First-principles data

- CuCd₃Zn₂O₆ (copper cadmium zinc oxide) (P3m1): DFT-PBE mass per unit volume 5.982 g cm⁻³, average nearest-neighbour interatomic distance 2.061 Å, cell parameter a 3.446 Å, unit cell dimension c 33.88 Å, Cu-site bond length averaged over the 4 nearest neighbours 2.024 Å
- InGa₂AlSb₄ (indium gallium aluminum antimonide) (P1), ordered P1 structure with 67% unlike-atom pairs: DFT-r2SCAN mass per unit volume 5.220 g cm⁻³, average nearest-neighbour interatomic distance 2.681 Å, cell parameter a 8.849 Å, b 9.876 Å, unit cell dimension c 9.890 Å
- inverse Heusler CoSiTi₂, +2% isotropic strain within the (001) plane: DFT-PBE mass per unit volume 5.447 g cm⁻³, average nearest-neighbour interatomic distance 2.626 Å, shortest Co nearest-neighbour distance 2.626 Å, maximum distance from Co to its first-shell neighbors 2.626 Å, strain along the (001) plane normal -1.868 %
- SrTi₂SnO₆ (strontium titanium tin oxide) (Fm3̄m): DFT-PBEsol mass per unit volume 5.576 g cm⁻³, average nearest-neighbour interatomic distance 2.111 Å, cell parameter a 7.798 Å, Sr-site bond length averaged over the 12 nearest neighbours 2.757 Å
- perovskite potassium nickel trifluoride, +1.5% isotropic strain within the (001) plane: DFT-PBE (remark: not the ground state) mass per unit volume 3.735 g cm⁻³, average nearest-neighbour interatomic distance 2.210 Å, shortest Ni nearest-neighbour distance 2.016 Å, maximum distance from Ni to its first-shell neighbors 2.065 Å, strain along the (001) plane normal -0.907 % [experiment: unstrained KNiF3 (perovskite, Pm-3m): density 3.99 g/cm³]
- zinc-blende gallium bismuthide, uniaxial [001] strain of +0.8%: DFT-r2SCAN mass per unit volume 7.197 g cm⁻³, average nearest-neighbour interatomic distance 2.754 Å, shortest Bi nearest-neighbour distance 2.754 Å, maximum distance from Bi to its first-shell neighbors 2.754 Å, average transverse strain -0.264 %
- strontium aluminum niobate (Sr₂AlNbO₆) (P4/mmm): DFT-r2SCAN mass per unit volume 5.395 g cm⁻³, average nearest-neighbour interatomic distance 2.083 Å, cell parameter a 3.931 Å, unit cell dimension c 7.791 Å, Al-site bond length averaged over the 6 nearest neighbours 1.957 Å
- B₄In₂N₃Sb₃ (P3m1): r2SCAN+rVV10 mass per unit volume 5.975 g cm⁻³, average nearest-neighbour interatomic distance 1.982 Å, cell parameter a 3.199 Å, unit cell dimension c 21.33 Å, mean first-shell distance at the B site 2.318 Å
- ordered Ta₀.₇₅Nb₀.₂₅Al₂ (P3m1): DFT-PBEsol mass per unit volume 7.623 g cm⁻³, average nearest-neighbour interatomic distance 2.647 Å, cell parameter a 5.086 Å, unit cell dimension c 8.280 Å, Al-site bond length averaged over the 6 nearest neighbours 2.552 Å
- Hf-Pd compound Hf₂Pd (I4/mmm): DFT-PBEsol mass per unit volume 13.70 g cm⁻³, average nearest-neighbour interatomic distance 2.846 Å, cell parameter a 3.255 Å, unit cell dimension c 10.60 Å, Pd-site bond length averaged over the 12 nearest neighbours 2.982 Å [experiment: a = 3.251, c = 11.061 Å (C11b)]
- wurtzite ZnS (P63mc): DFT-PBEsol mass per unit volume 4.203 g cm⁻³, average nearest-neighbour interatomic distance 2.320 Å, cell parameter a 3.784 Å, unit cell dimension c 6.209 Å, Zn-site bond length averaged over the 4 nearest neighbours 2.321 Å [experiment: density 4.09 g/cm³ (wurtzite 2H, X-ray density), a = 3.82, c = 6.26 Å (hexagonal)]
- PtS₂Se₂Zr (P3m1): rev-vdW-DF2 mass per unit volume 6.295 g cm⁻³, average nearest-neighbour interatomic distance 2.530 Å, cell parameter a 3.677 Å, unit cell dimension c 11.45 Å, Zr-site bond length averaged over the 6 nearest neighbours 2.625 Å
- La-Hf-Pt compound LaHfPt₂ (Amm2): DFT (LDA) mass per unit volume 14.26 g cm⁻³, average nearest-neighbour interatomic distance 2.827 Å, cell parameter a 4.387 Å, b 3.561 Å, unit cell dimension c 10.55 Å, La-site bond length averaged over the 5 nearest neighbours 2.862 Å
- NiCo₂Si₆ (nickel cobalt silicide) (Immm): DFT-PBEsol mass per unit volume 5.056 g cm⁻³, average nearest-neighbour interatomic distance 2.298 Å, cell parameter a 3.760 Å, b 5.334 Å, unit cell dimension c 11.30 Å, Ni-site bond length averaged over the 8 nearest neighbours 2.323 Å
- Bi4Si3O12 (I-43d), +1.6% uniaxial strain along [001]: DFT-PBEsol mass per unit volume 6.730 g cm⁻³, average nearest-neighbour interatomic distance 1.757 Å, shortest Bi nearest-neighbour distance 2.186 Å, maximum distance from Bi to its first-shell neighbors 2.201 Å, average transverse strain -0.242 % [experiment: unstrained Bi4Si3O12 (eulytite, I-43d): density 6.6 g/cm³ (298 K)]
- Li3InAs2Mo2O14 (P-1): DFT-PBE mass per unit volume 4.236 g cm⁻³, average nearest-neighbour interatomic distance 1.805 Å, cell parameter a 5.379 Å, b 5.556 Å, unit cell dimension c 10.04 Å, In-site bond length averaged over the 6 nearest neighbours 2.170 Å
- As₂Ga₂P₂PbSn (Cm): DFT-PBEsol mass per unit volume 6.563 g cm⁻³, average nearest-neighbour interatomic distance 2.543 Å, cell parameter a 7.139 Å, b 3.703 Å, unit cell dimension c 25.93 Å, lattice parameter β (conventional cell) 91.03 °
- Sn2CSi (P3m1): DFT-PBE mass per unit volume 5.268 g cm⁻³, average nearest-neighbour interatomic distance 2.328 Å, cell parameter a 3.913 Å, unit cell dimension c 6.599 Å, C-site bond length averaged over the 4 nearest neighbours 2.316 Å
- LaBiSe2Cl2 (P4mm): PBE+D3(BJ) mass per unit volume 6.424 g cm⁻³, average nearest-neighbour interatomic distance 2.851 Å, cell parameter a 4.348 Å, unit cell dimension c 7.886 Å, La-site bond length averaged over the 9 nearest neighbours 3.039 Å
- ZrSnS4 (P-4m2): DFT-PBEsol mass per unit volume 4.450 g cm⁻³, average nearest-neighbour interatomic distance 2.511 Å, cell parameter a 4.350 Å, unit cell dimension c 6.670 Å, S-site bond length averaged over the 2 nearest neighbours 2.511 Å
- Hg₂S₃Si₂Te₃ (C2/m): rev-vdW-DF2 mass per unit volume 6.190 g cm⁻³, average nearest-neighbour interatomic distance 2.481 Å, cell parameter a 18.10 Å, b 3.765 Å, unit cell dimension c 8.037 Å, lattice parameter β (conventional cell) 113.5 °
- PbGe2Te2Se (P1): DFT-PBEsol mass per unit volume 6.898 g cm⁻³, average nearest-neighbour interatomic distance 2.749 Å, cell parameter a 7.296 Å, b 7.302 Å, unit cell dimension c 7.544 Å, Pb-site bond length averaged over the 6 nearest neighbours 3.125 Å
- CMoNTi (R3m): DFT-r2SCAN mass per unit volume 7.052 g cm⁻³, average nearest-neighbour interatomic distance 2.121 Å, cell parameter a 3.031 Å, unit cell dimension c 15.08 Å, Mo-site bond length averaged over the 6 nearest neighbours 2.183 Å
- lithium thiogallate (LiGaS₂) (P2₁): DFT-PBEsol mass per unit volume 2.878 g cm⁻³, average nearest-neighbour interatomic distance 2.282 Å, cell parameter a 6.542 Å, b 6.192 Å, unit cell dimension c 8.020 Å, lattice parameter β (conventional cell) 90.05 ° [experiment: LiGaS2 (Pna21): density 2.94 g/cm³ (calculated X-ray density)]
- delafossite AgTaN2 (R-3m): DFT-r2SCAN mass per unit volume 9.764 g cm⁻³, average nearest-neighbour interatomic distance 2.098 Å, cell parameter a 3.142 Å, unit cell dimension c 18.90 Å, Ag-site bond length averaged over the 2 nearest neighbours 2.098 Å [experiment: a = 3.141, c = 18.81 Å (powder)]
- Al3As2Sb (Cm): DFT-PBE mass per unit volume 3.797 g cm⁻³, average nearest-neighbour interatomic distance 2.517 Å, cell parameter a 21.66 Å, b 4.175 Å, unit cell dimension c 7.230 Å, lattice parameter β (conventional cell) 109.4 °
- B2 NbRu: DFT-PBEsol mass per unit volume 10.43 g cm⁻³, average nearest-neighbour interatomic distance 2.717 Å, cell parameter a 3.137 Å, Nb-site bond length averaged over the 8 nearest neighbours 2.717 Å [experiment: a = 3.184 Å (diffraction)]
- AlO₃Sb (R3m): DFT-PBEsol mass per unit volume 5.823 g cm⁻³, average nearest-neighbour interatomic distance 1.899 Å, cell parameter a 5.366 Å, unit cell dimension c 6.750 Å, Sb-site bond length averaged over the 6 nearest neighbours 2.439 Å
- Ba₃TaPb₂O₉ (barium tantalum lead oxide) (P4/mmm): DFT-PBE mass per unit volume 7.892 g cm⁻³, average nearest-neighbour interatomic distance 2.267 Å, cell parameter a 4.272 Å, unit cell dimension c 13.27 Å, Pb-site bond length averaged over the 6 nearest neighbours 2.212 Å
- silicon (Si): DFT-PBE mass per unit volume 2.282 g cm⁻³, average nearest-neighbour interatomic distance 2.368 Å, cell parameter a 5.468 Å, Si-site bond length averaged over the 4 nearest neighbours 2.368 Å [experiment: density 2.33 g/cm³ (diamond type), a = 5.43 Å (298 K)]
- Ge₂NbSi₂Ti (F222): DFT-PBEsol mass per unit volume 6.356 g cm⁻³, average nearest-neighbour interatomic distance 2.575 Å, cell parameter a 4.889 Å, b 8.428 Å, unit cell dimension c 8.679 Å, Nb-site bond length averaged over the 10 nearest neighbours 2.734 Å
- AlAsGa₃Sb₃ (Amm2): DFT-PBE mass per unit volume 4.943 g cm⁻³, average nearest-neighbour interatomic distance 2.597 Å, cell parameter a 4.312 Å, b 8.640 Å, unit cell dimension c 12.20 Å, Sb-site bond length averaged over the 4 nearest neighbours 2.672 Å